DFT results

At the PBE level, LiLaAg$_{2}$ (P4/mmm) (uniaxial [110] strain of +1.6%, laterally clamped) shows a D(E) averaged from about 0.2 eV below to about 0.2 eV above E$_{F}$ of 0.695 states/eV per atom, a Fermi velocity averaged over the Fermi surface of 4.974 10⁵ m/s, an elastic strain energy of 0.885 meV atom⁻¹ and an applied uniaxial stress (σ > 0 for tension) of 0.794 GPa.
According to MACE-MPA-0 (machine-learned potential), CoNi$_{2}$B$_{3}$ (Amm2) has a volume per atom of 8 A^3/atom.
At the GFN1-xTB (tight binding) level, 27R-SiC (-0.8% axial strain in the [11-20] direction) shows a harmonic mean of the directional hole effective masses of 0.928 mₑ. In experiments on unstrained SiC (6H, P63mc), the hole mass is 1 m_e.
At the PBE+U level, Cu$_{6}$NiO$_{4}$ (P2$_{1}$2$_{1}$2) shows an a-axis length of 6.730 Å, a unit-cell edge length b of 7.241 Å and a c of 5.485 Å.
According to PW91, HfZrTiN$_{3}$ (P3m1) has a D(E) averaged from about 0.2 eV below to about 0.2 eV above E$_{F}$ of 0.340 states/eV per atom.
At the PBEsol level, In$_{2}$AlP$_{2}$As (P3m1) shows a calculated lowest direct band-gap energy E$_{dir}$ of 0.630 eV.
According to PBE, PdNiTe$_{4}$ (P2/m) (applied [010]–[100] shear of +1.5%) has a calculated band gap of 0.0 eV.
At the PBE level, BiI (P6$_{3}$/mmc) (remark: doubtful: it includes the strain energy of another functional's geometry) shows a ΔE$_{f}$ of 0.3 eV atom⁻¹. Experimentally, BiI (C2/m) has a formation enthalpy of -13.33 kcal/mol, or -0.289 eV/atom (298 K).
At the PET-MAD-S 1.6 (machine-learned potential) level, Pb$_{2}$O$_{3}$ (Cmcm) (-2% axial strain in the [100] direction) shows an elastic strain energy of 3.988 meV atom⁻¹ and an applied uniaxial stress (σ > 0 for tension) of -4.160 GPa.
At the PBEsol level, IrSi (Pm-3m) shows a volume per atom of 13 A^3/atom. In experiments on IrSi (Pnma), the volume is 13.99 Å³/atom (diffraction).
At the MACE-MPA-0 (machine-learned potential) level, CdZn6O7 (Imm2) shows a ΔE$_{f}$ of -1.5 eV atom⁻¹.
At the PBE+D3(BJ) level, Bi2Te2S (R-3m) (+3.6% biaxial strain in the (0001) plane) shows a strain component in the direction normal to (0001) of -4.240 %.
According to PET-OMat-S (machine-learned potential), NaTlO (P6$_{3}$mc) (under biaxial strain of +1% in the (0001) plane) has a volume per atom of 22 A^3/atom.
At the PBE level, zinc-blende CdTe (under biaxial strain of +1.2% in the (001) plane) shows a volume per atom of 37 A^3/atom. Measurements on unstrained CdTe (F-43m) find a volume of 34.01 Å³/atom (diffraction).
According to PBEsol, MoFeIr$_{2}$B$_{2}$ (Pmn2$_{1}$) (under biaxial strain of -2% in the (010) plane) has an a-axis length of 3.269 Å, a unit-cell edge length b of 6.257 Å, a c of 6.525 Å, a D$_{calc}$ of 13.88 g cm⁻³, an average nearest-neighbor distance of 2.203 Å and a shortest bond length from Ir to its first coordination sphere of 2.090 Å.
According to SevenNet-0 (machine-learned potential), Ti$_{2}$MnOs (Fm-3m) (at 1.5 gigapascals) has a frequency of the lowest Γ-point optical mode (negative values denote imaginary frequencies) of 107.2 1/cm.